rock-salt magnesium sulfide | GGA-PBE | m_e*: 0.34 mₑ
rhombohedral yttrium oxyfluoride (space group R-3m) | GGA-PBEsol | static dielectric constant ε_0: 12.8
La2PdCoSi4 (space group Amm2) | GGA-PBE | heat of formation: -0.67 eV atom⁻¹
α-germanium selenide, -2.4% biaxial strain in (100), no Poisson relaxation | DFT-LDA (remark: doubtful: the gap is so narrow that the bands may be crossed or inverted) | calculated direct band gap: 0.470 eV; vs lab value: unstrained GeSe (Pnma): smallest direct gap = 1.15 eV (single crystal, room-temperature absorption)
rhombohedral HfSnO4 (space group R-3m), under 8 GPa pressure | r²SCAN (remark: doubtful) | relative enthalpy ΔH vs. the I41/a polymorph: 75.59 meV/atom
cubic LiCrRu2 (space group Fm-3m) | GGA-PBEsol | density of electronic states g(E) within roughly 0.2 eV on either side of the Fermi level: 0.800 states/eV per atom | mean carrier speed at the Fermi energy: 3.535 10⁵ m/s
ScAl5N6 (space group C2/m), -2% uniaxial strain along [010] | GGA-PBEsol | distance from Sc to its farthest first-shell neighbor: 2.162 Å | average transverse strain: 0.355 %
α-quartz silica (space group P3221), under 4 GPa pressure | Vashishta (force field) | volume per atom: 11.5 Å^3/atom; vs lab value: SiO2 (P3221) at ambient pressure: volume = 12.54 Å³/atom (diffraction)
AlBN2 (space group P-4m2), +2% biaxial strain in the (110) plane | GGA-PBE | calculated energy band gap: 3.07 eV
KTaS3 (space group R3m), at 4 GPa | r²SCAN | ΔV/V_0: -5.729 %
hexagonal NbSnS2 (space group P63/mmc), under 6 GPa pressure | r²SCAN | a: 3.264 Å | lattice constant c: 17.09 Å | calculated density: 5.809 g/cm3 | average nearest-neighbour interatomic distance: 2.513 Å | smallest first-neighbour distance of niobium: 2.448 Å | distance from Nb to its farthest first-shell neighbor: 2.448 Å; vs lab value: NbSnS2 (P63/mmc) at ambient pressure: density = 5.51 g/cm³ (X-ray density, X-ray powder diffraction); NbSnS2 (hexagonal, Sn-intercalated NbS2, P63/mmc) at ambient pressure: a = 3.324, c = 17.37 Å
tetragonal InYAl2N4 (space group P-42m), (110)-plane biaxial strain: +1.5% | GLLB-SC | calculated energy band gap: 2.50 eV
rhombohedral AlRuN2 (space group R-3m) | GGA-PBE | calculated energy band gap: 0.00 eV
hexagonal HfNi3 (space group P63/mmc) | GGA-PBEsol | density of electronic states g(E) within roughly 0.4 eV on either side of the Fermi level: 0.193 states/eV per atom
hexagonal InGaSe2 (space group P63mc) | r²SCAN+rVV10 | volume per atom: 27.0 Å^3/atom
LiCd2 (space group P6/mmm) | GGA-PBEsol | calculated density: 6.454 g/cm3 | average nearest-neighbour interatomic distance: 2.843 Å | a: 4.839 Å | lattice constant c: 2.941 Å | average distance from the Cd site to its 11 nearest neighbors: 3.019 Å